Calculated properties

PBEsol run on rhombohedral NiCoO2 in R-3m, (11-20) in-plane biaxial strain of -2.4% finished: magnetic moment = 0.25 μB/atom
PBEsol run on tetragonal Cu3NbTi in I4mm, (001) in-plane biaxial strain of +1% finished: magnetic moment = 0.04 μB/atom
PBE run on cubic MnLiK2F6 in Fm-3m finished: magnetic moment = 0.40 μB/atom
PBE run on orthorhombic Ni3FeMn2 in Pmmm finished: magnetic moment = 1.09 μB/atom
PBE run on rhombohedral Mn3CoLi2O8 in R-3m, +2% uniaxial strain parallel to [11-20] finished: magnetic moment = 0.57 μB/atom
PBEsol run on trigonal Sn3Co7Pd2 in P3m1 finished: magnetic moment = 0.75 μB/atom
PBE run on orthorhombic Pt6CoTa4Ge2 in Pbam finished: magnetic moment = 0.15 μB/atom
r2SCAN+rVV10 run on cubic GaMn in P2_13 finished: magnetic moment = 1.57 μB/atom
PBEsol run on spinel calcium chromite, ferromagnetic (001) planes stacked antiferromagnetically finished: magnetic moment = 0.00 μB/atom
LDA run on stannite-type copper manganese tin selenide, at the lattice parameters of Cu2HgSnSe4 finished: magnetic moment = 0.59 μB/atom
PBE run on orthorhombic CuCoFe2 in Cmmm finished: magnetic moment = 1.67 μB/atom
PBEsol run on Cu2Sb-type dimanganese antimonide (remark: not the ground state) finished: magnetic moment = 1.81 μB/atom [observed: saturation moment per atom 0.553 μB (polycrystal, SQUID magnetometry)]
LDA run on Fe2Co2N in P4/mmm, +1.6% biaxial strain in the (001) plane, other dimensions held finished: magnetic moment = 1.51 μB/atom
vdW-DF-cx run on orthorhombic RuTiPb2O6 in Pmm2, (001) in-plane biaxial strain of +0.8% finished: magnetic moment = 0.05 μB/atom
PBEsol run on RuCo3Si4 in R3, -1% biaxial strain in the (0001) plane finished: magnetic moment = 0.11 μB/atom
PBEsol run on cubic Fe2LaBaO6 in Fm-3m, -3% strain along the [111] axis, no transverse cell relaxation finished: magnetic moment = 0.63 μB/atom
PBE run on orthorhombic Al6Fe6Y in Immm finished: magnetic moment = 0.77 μB/atom
PBE run on rhombohedral AuNi3Ge6 in R-3m finished: magnetic moment = 0.00 μB/atom
PBE run on Ni2CdCl6, isolated sheet finished: magnetic moment = 0.44 μB/atom
r2SCAN run on rhombohedral FeNi in R-3m finished: magnetic moment = 1.74 μB/atom [observed: Fe0.5Ni0.5 (alloy, Fm-3m): saturation moment per atom 1.65 μB (magnetisation)]
LDA run on tetragonal Pd3Fe2Mn in P4/mmm, [001]–[100] shear strain: +3% finished: magnetic moment = 1.73 μB/atom
vdW-DF-cx run on Pt2VTe6, isolated sheet finished: magnetic moment = 0.18 μB/atom
r2SCAN+rVV10 run on ZrReS4 in P-6m2 finished: magnetic moment = 0.02 μB/atom
PBE run on Bi2FeAlO6 in R3, +1.5% biaxial strain in the (0001) plane finished: magnetic moment = 0.50 μB/atom
LDA run on hexagonal ZrVS2Te2 in P-6m2, at the lattice parameters of WZrS2Te2 finished: magnetic moment = 0.00 μB/atom
r2SCAN run on cubic VLuSr2O6 in Fm-3m finished: magnetic moment = 0.00 μB/atom
PBE run on IrSnO4 in Cmmm, +2% biaxial strain in the (100) plane finished: magnetic moment = 0.09 μB/atom
BLYP run on TiVO4 in R-3m, on the lattice of TiZrO4 finished: magnetic moment = 0.17 μB/atom
PBEsol run on tetragonal Ni3Co4Mn in P-4m2, +1% uniaxial strain parallel to [001] finished: magnetic moment = 1.44 μB/atom
PBE run on tetragonal Fe8LaCa3 in P-4m2 finished: magnetic moment = 1.13 μB/atom
PBE run on tetragonal MnMoSr2O6 in P4/mmm (remark: doubtful) finished: magnetic moment = 0.27 μB/atom
LDA run on tetragonal Pd4Fe2GeSi in P4/mmm (remark: not the ground state) finished: magnetic moment = 0.68 μB/atom